DFT results

* PdSe2 (space group P21/c), -2% biaxial strain in the (001) plane: optB88-vdW (remark: without LO-TO splitting) top optical phonon 238 cm⁻¹ [experiment: unstrained PdSe2 (orthorhombic puckered pentagonal layered, Pbca): highest zone-centre phonon 271.5 cm⁻¹ (300 K, Raman)]